Mg₉Ag₁₁In₄ [Cmmm] was studied in r²SCAN, where its net magnetic moment equals 0.00 μB/atom.
Within r2SCAN+DMFT at 600 K with no U on the anions, paramagnetic, at long wavelengths, Ba₂MnO₄ [I4/mmm] is found to have a long-wave refractive index by DMFT of 2.41.
Within r2SCAN+D4, YB [R-3m] is found to have a volume of 17.1 Å³/atom.
Te₂Se [P6₃mc] was studied in r2SCAN with independent particles and HSE06's gap, where its spread of the onset of absorption between polarisations equals 0.10 eV, its electronic permittivity by independent particles equals 37.98, its limiting solar efficiency of a film 500 nm thick equals 17.2 % and its absorption coefficient at 589 nm equals 124.08 per μm.
Within r2SCAN+U, Li₄CrSbO₆ [C2] is found to have a bulk modulus of 110 GPa.
ordered Sc₁.₅Ga₀.₅N [P6₃/mmc] was studied in r²SCAN, where its shear modulus equals 101 GPa and its Young's modulus equals 244 GPa.
ScPd [Pm3̄m] was studied in r²SCAN, where its formation energy equals -0.91 eV/atom. As measured, it has a formation enthalpy of -178 kJ/mol (give or take 0.023, by direct synthesis calorimetry).
Within ensemble Monte Carlo (on r2SCAN's valleys corrected by HSE06), SbSiTe₃ [R3̄] is found to have a fall of the electrons' velocity between the field of its maximum and twice that field of 24 %, a maximum drift velocity of electrons of 0.754 10⁷ cm/s, a field at which electrons reach 90% of their maximum velocity of 9.2 kV/cm, an electron mobility along the field by Monte Carlo of 920 cm²/(V s), a field at the electrons' peak velocity of 13 kV/cm and a mean energy of electrons at 100 kV/cm of 0.331 eV.
CdAlBiTe [R3m] was studied in r2SCAN+rVV10, where its density equals 5.98 g/cm³, its energy above competing phases equals 12 meV/atom and its cohesive energy equals 2.78 eV/atom.
Cd₂ZnTe₂Se [Cmc2₁] was studied in HSE, where its calculated band gap equals 1.69 eV.
Within Boltzmann equation in r2SCAN+rVV10, AgCd₂GaTe₄ [Cm] is found to have a share of the lattice thermal conductivity that is tunnelling between modes at 300 K by the Boltzmann equation in r2SCAN of 6.00 % and a mean width of the phonons, as a share of their frequency, at 300 K by the Boltzmann equation in r2SCAN of 4.10 %.
Within phonons alone in r2SCAN, at 300 K, Ti₈C₃N₄ [I4/mmm] (spin-orbit: if heavy) is found to have a phonon-limited resistivity at 300 K in r2SCAN, with any correction for spin-orbit coupling of 22.97 μΩ cm and a mean free path of electrons at 300 K in r2SCAN, with any correction for spin-orbit coupling of 8.6 nm.